Compound & Space group & Case & expt. & Theory & Remark & Result \\
\hline
intermetallic Y$_{3}$NiPd & Pnnm & - & - & r²SCAN & - & atomic volume 24 Å^3/atom \\
Sc$_{4}$NbGe$_{3}$ (scandium niobium germanide) & I4/mcm & (2 1 1) face & - & LDA & - & work function φ 3.3 eV \\
Co3FeN4 & P-43m & - & - & r²SCAN & the magnetic order is undecided & maximum local moment m$_{max}$ 0.94 μ_B; saturation magnetization 0.30 T; magnitude of the spin polarisation P at the Fermi energy 40 % \\
TiMgGe3O9(10-3) slab & P-1, no. 2 & - & - & r²SCAN & - & ionization potential 7.8 eV \\
Si$_{4}$N$_{5}$ & R-3 & - & - & HSE & - & calculated smallest direct band-gap energy E$_{g}$,dir 4.55 eV \\
RbGaSe$_{2}$ (rubidium gallium selenide) & C2/c & (1 3 0) face & - & r2SCAN+rVV10 & - & E$_{surf}$ 0.3 J/m² \\
intermetallic TaPd$_{3}$ & P6$_{3}$/mmc & - & TaPd3 (I4/mmm): formation enthalpy = -144.4 kJ/mol, or -0.3742 eV/atom (direct synthesis calorimetry at 1473 K) & LDA & - & E$_{f}$ -0.5 eV per atom \\
Zr$_{6}$O$_{2}$N$_{5}$ & R-3m & - & - & r²SCAN & - & weighted surface energy of the Wulff shape 0.36 J/m²; proportion of the equilibrium particle surface occupied by the dominant facet type 82 %; ECS flatness 10.03; elongation of the Wulff polyhedron 1; degree of sphericity of the equilibrium crystal habit 0.43 \\
PrO$_{4}$N & P-62c & - & - & r²SCAN & - & bulk modulus 83 GPa \\
intermetallic Co$_{4}$IrPt$_{4}$ & Cmcm & - & - & r²SCAN & - & magnetic moment per atom 1.2 μ_B/atom \\
(0 1 0)-oriented Sb$_{15}$IF$_{48}$ surface & Cm & - & - & r2SCAN+rVV10 & - & E$_{surf}$ 0.4 J/m² \\
La4GeN3 & P21/m & (103) surface & - & RPBE & - & energy of nitrogen adsorption with the revised Perdew–Burke–Ernzerhof (RPBE) functional -0.73 eV \\
NiRe$_{2}$O$_{8}$ (nickel(II) perrhenate) & P-3m1 & - & - & r2SCAN+U & - & bulk modulus 23 GPa \\
CaBi$_{2}$O$_{6}$ (calcium bismuth oxide) & P-31m & - & - & r²SCAN & - & ρ$_{calc}$ 6.94 g/cc; formation energy with respect to competing phases 28 meV/atom; cohesive energy (E$_{coh}$) 4.11 eV per atom \\
(1 5 1)-oriented intermetallic FeNi$_{2}$Pd$_{3}$ surface & Cmmm & - & - & r²SCAN & - & work function φ 4.6 eV \\
SeO$_{2}$ (selenious anhydride) & P2$_{1}$2$_{1}$2$_{1}$ & - & SeO2 (selenolite, tetragonal, P42/mbc): density = 4.161 g/cm³ (299 K, X-ray diffraction) & r2SCAN+rVV10 & - & ρ$_{calc}$ 4.29 g/cc; formation energy with respect to competing phases 20 meV/atom; cohesive energy (E$_{coh}$) 3.53 eV per atom \\
LiMoSe$_{2}$ (lithium molybdenum selenide) & P-1 & - & - & r2SCAN+rVV10 & - & calculated smallest direct band-gap energy E$_{g}$,dir 0.86 eV; calculated energy gap including spin-orbit interaction 0.80 eV \\
(1 1 0)-oriented Gd$_{3}$NTe$_{3}$ surface & Cmce & - & - & r2SCAN+rVV10 & - & E$_{surf}$ 0.7 J/m² \\
TiGd$_{4}$O$_{4}$Se$_{4}$ & C2/m & - & - & r²SCAN & the magnetic order is undecided & maximum local moment m$_{max}$ 6.85 μ_B; saturation magnetization 0.00 T; energy by which FM order is favored over the best competing order -4 meV per magnetic atom \\
AgZnAlTe3 & Cm & - & - & r2SCAN+rVV10 & - & atomic volume 30 Å^3/atom \\
Ag2MgGeSe4 & I-4 & (101) surface & - & r²SCAN & - & E$_{surf}$ 0.4 J/m² \\
Bi$_{7}$La$_{7}$NaIO$_{32}$ & P2 & - & - & HSE & - & calculated band gap 2.3 eV \\
PtMn$_{2}$Zn$_{36}$CdTe$_{40}$ & P1 & - & - & r²SCAN & - & magnetic moment per atom 0.0 μ_B/atom \\
Na$_{7}$BiS$_{2}$ (sodium bismuth sulfide) & I4$_{1}$md & (1 1 2) face & - & r2SCAN+rVV10 & perhaps lowered by a distortion & E$_{surf}$ 0.4 J/m² \\
In$_{4}$Rh$_{3}$RuNi$_{4}$Mg$_{4}$ & P-43m & - & - & r²SCAN & - & atomic volume 15 Å^3/atom \\
CuGaAl & R-3m & - & - & r²SCAN & - & bulk modulus 101 GPa \\
(01-11)-oriented intermetallic W$_{2}$Cr$_{3}$Ga surface & P-3m1 & - & - & r²SCAN & - & E$_{surf}$ 3.0 J/m² \\
intermetallic HfMo & Pm-3m & - & - & r²SCAN & - & E$_{f}$ 0.1 eV per atom \\
ZrCa$_{26}$C$_{27}$Se$_{9}$ & P-6m2 & - & - & B3LYP & - & calculated energy gap including spin-orbit interaction 1.56 eV; ρ$_{calc}$ 2.95 g/cc; formation energy with respect to competing phases 112 meV/atom \\
LiH$_{2}$AsO$_{4}$ (lithium dihydrogen arsenate) & C2/m & - & LiH2AsO4 (Pna21): volume = 11.31 Å³/atom (diffraction) & r2SCAN+D4 & - & atomic volume 8 Å^3/atom \\
intermetallic Li$_{9}$Sr$_{2}$Cu$_{19}$ & P-3m1 & - & - & a learned potential, on slabs that it relaxed and DFT didn't & - & mean surface energy γ of the equilibrium morphology (slabs relaxed by ML force field, not by DFT) 0.61 J/m²; Wulff area fraction of the main facet family from slabs relaxed with a machine-learning potential but not with DFT 58 %; flatness of the Wulff polyhedron based on surface slabs relaxed only with a machine-learned force field 2.67; elongation of the Wulff polyhedron based on surface slabs relaxed by a machine-learned force field instead of DFT 1; Wulff shape sphericity (MLIP-relaxed slabs, no DFT relaxation) 0.77 \\
Rb$_{4}$NaLi$_{3}$O$_{4}$ (rubidium sodium lithium oxide) & Cm & - & - & DD-r2SCANH with spin-orbit coupling & - & energy by which the lowest direct gap exceeds the band gap with the DD-r2SCANH functional 0.00 eV \\